Computed values

crystal, symmetry, case, experiment, functional, average volume per atom [Å^3/atom]
tungsten gallium carbide W2GaC, P63/mmc, -, -, MS-PBEl, 13.2
TaNbCN, Pmm2, -, -, r2SCAN-L, 11.2
BaHSCl, P63mc, -, -, DFT-PBEsol, 25.0
delafossite PdCoO2, R-3m, -, -, hybrid DFT (HSE06), 10.2
Cd2BeSeTe2, Imm2, -, -, PET-OMAD-S (machine-learned potential), 27.8
Hg2Cd4S3Se3, P3m1, -, -, hybrid DFT (HSE06), 27.4
epsilon-FeSi-type nickel monosilicide, -, +2.4% uniaxial strain along [001], unstrained NiSi (Pnma): volume 12.09 Å³/atom (diffraction), vdW-DF2, 12.5
intermetallic ScZrAl, P4/nmm, -, -, mBEEF, 20.9